* 4H diamond (C): PBEsol shear modulus (Hill average) 530.1 GPa, Young's modulus (Hill average) 1143 GPa, elastic constant C11 1197 GPa, elastic constant C12 109.5 GPa, elastic constant C13 42.80 GPa [lab value: C (diamond, Fd-3m): shear modulus 533.4 GPa, Young's modulus 1200 GPa (approximate value)]
* BaRu2P2 [I4/mmm, no. 139]: MACE-MPA-0 (machine-learned potential) volume 20.3 Å³/atom
* zinc-blende GaP [F-43m]: MS2 hole mass (harmonic mean over directions) 0.233 m_e [lab value: hole mass 0.5 m_e (mean value)]
* C15 CaIr2 [Fd-3m, no. 227]: PBEsol (remark: without LO-TO splitting) highest zone-center phonon 238 cm-1
* ordered AlAs0.5Sb0.5 [P-4m2, no. 115], -0.75% (001) biaxial strain: PBE+D3(BJ) hole mass (harmonic mean over directions) 0.196 m_e, energy relative to the unstrained cell 0.874 meV/atom, mean in-plane stress, positive in tension -0.713 GPa
* ordered AlP0.75As0.25 [R3m, no. 160]: PET-OMAD-S (machine-learned potential) formation energy -0.53 eV/atom
* LaPd2Ge2 [I4/mmm]: PBEsol calculated band gap 0.00 eV [lab value: band gap 0 eV (a metal, no gap)]
* SrZn2Sb2 [P-3m1], +4.5% biaxial strain in the (0001) plane: PBE (remark: doubtful) density of states within about 0.2 eV of the Fermi level 0.088 states/eV per atom
* ordered Ge0.5Si0.5C [P-6m2, no. 187], -1% strain applied along the [1-100] axis: PBE+D3(BJ) hole mass (harmonic mean over directions) 0.529 m_e, shear modulus (Hill average) 52.85 GPa, Young's modulus (Hill average) 132.9 GPa, energy relative to the unstrained cell 1.969 meV/atom, uniaxial stress, positive in tension -4.242 GPa
* Pb2ZnSTe2 [P-3m1, no. 164]: PBEsol formation energy -0.34 eV/atom
* Al3Pb [Pm-3m, no. 221]: PBEsol density 5.784 g/cm³, mean distance to the nearest neighbour 3.081 Å, lattice constant a 4.357 Å, mean distance from Pb to its 12 nearest neighbours 3.081 Å, mean distance from Al to its 12 nearest neighbours 3.081 Å
* AuCd-type MoPt: PBEsol volume 14.9 Å³/atom
* MgAl2GeN4 [I-4]: PET-OMAD-S (machine-learned potential) formation energy -1.05 eV/atom
* Cu2Al3 [P-3m1, no. 164], -1% (0001) biaxial strain: PBEsol density of states within about 0.2 eV of the Fermi level 0.238 states/eV per atom, Drude plasma energy (mean over directions) 6.257 eV, Drude plasma energy (in the basal plane) 6.457 eV, Drude plasma energy (along c) 5.836 eV, resistivity times mean free path, ρλ (mean over directions) 13.06 10⁻¹⁶ Ω m², resistivity times mean free path, ρλ (in the basal plane) 12.39 10⁻¹⁶ Ω m²
* InP, +1.5% (111) biaxial strain: PBEsol lattice constant a 5.915 Å, density 4.680 g/cm³, mean distance to the nearest neighbour 2.548 Å, shortest distance from In to its first shell of neighbours 2.548 Å, longest distance from In to its first shell of neighbours 2.566 Å, strain normal to the (111) plane -0.892 % [lab value: unstrained InP (cubic, F-43m): a = 5.869 Å; unstrained InP (zincblende, F-43m): density 4.78 g/cm³]
* WMoN [I4_1md, no. 109]: PBEsol lattice constant a 4.233 Å, lattice constant c 7.917 Å, density 13.76 g/cm³, mean distance to the nearest neighbour 2.085 Å
* MoAl5 [P6_322, no. 182]: PBEsol lattice constant a 4.879 Å, lattice constant c 8.827 Å, density 4.213 g/cm³, mean distance to the nearest neighbour 2.738 Å [lab value: a = 4.912, c = 8.86 Å (diffraction); MoAl5 (phase not stated): density 3.981 g/cm³ (X-ray)]
* Zr2RuC [P6_3/mmc, no. 194]: PET-OMat-S (machine-learned potential) (remark: without LO-TO splitting) highest zone-center phonon 511 cm-1
* rock salt LaP [Fm-3m, no. 225], -1.5% strain applied along the [001] axis: MACE-MPA-0 (machine-learned potential) volume 27.5 Å³/atom [lab value: unstrained LaP (Fm-3m): volume 27.34 Å³/atom (diffraction)]
* HfNbSi [P3m1, no. 156]: PBEsol resistivity times mean free path, ρλ (mean over directions) 12.26 10⁻¹⁶ Ω m², resistivity times mean free path, ρλ (in the basal plane) 10.47 10⁻¹⁶ Ω m², resistivity times mean free path, ρλ (along c) 18.64 10⁻¹⁶ Ω m², Poisson's ratio (Hill average) 0.360, longitudinal speed of sound in a polycrystal 4.614 km/s, transverse speed of sound in a polycrystal 2.159 km/s
* RbLuS2 [R-3m, no. 166]: PET-OMAD-S (machine-learned potential) bulk modulus 42 GPa
* AlN: PBE volume 10.7 Å³/atom [lab value: volume 10.43 Å³/atom (diffraction)]
* half-Heusler LiZnP, -1.5% strain applied along the [001] axis: r²SCAN+D3(BJ) volume 14.9 Å³/atom [lab value: unstrained LiZnP (F-43m): volume 16.08 Å³/atom (diffraction)]
* KYTe2 [R-3m, no. 166]: PET-OMAD-S (machine-learned potential) formation energy -1.40 eV/atom